Simulation summary

crystal  space group  system  method  result  experiment
In2AlP3  I-4m2  -  PBE0@PBE  computed energy band gap 2.74 eV  -
8H-silicon carbide  -  initial space group P63mc, form 1  PBEsol  enthalpy of formation -0.27 eV atom⁻¹  SiC (F-43m): formation enthalpy = -73.19 kJ/mol (298.15 K)